First-principles data

hexagonal NbWTe4 (P-6m2, No. 187) / optB86b-vdW / volume 26.0 A^3/atom
trigonal YScAlN3 (P3m1, No. 156), under uniaxial strain of +2.4% in the [1-100] direction / LDA / computed smallest valence-to-conduction band gap at the same k-point 1.296 eV
L10 TiAl, under uniaxial strain of -2% in the [100] direction / PBE / frequency of the lowest Γ-point optical mode (negative values denote imaginary frequencies) 260.2 cm^-1
thortveitite-type Zn2V2O7 / PET-OMAD-S (machine-learned potential) (remark: doubtful: it relaxed to a cell whose proportions differ from the given one's by over 8%) / volume 12.0 A^3/atom [experiment: volume = 12.71 Å³/atom (diffraction)]
TiNbN2 (I41/amd) / MACE-MPA-0 (machine-learned potential) / relative energy E_rel (reference: P-6m2 structure) -90.14 meV per atom
monoclinic ZrWO5 (Pm, No. 6), -3% biaxial strain parallel to (100) / PBEsol / a-axis lattice constant 3.935 angstrom / cell length b 3.667 angstrom / unit-cell edge length c 6.359 angstrom / theoretical density 6.466 g/cm3 / mean nearest-neighbor separation 1.873 angstrom / minimum first-shell coordination distance d_min of O 1.776 angstrom
trigonal ordered In0.5Sc0.5N (P3m1, No. 156), external pressure of 6 GPa / revPBE / computed band gap 1.60 eV
tetragonal Ca2TiSiO6 (P4/mmm, No. 123), ordered P4/mmm structure with 67% unlike-atom pairs / rigid-ion Morse (force field) / relative energy E_rel (reference: Fm-3m ordering) 3.910 meV per atom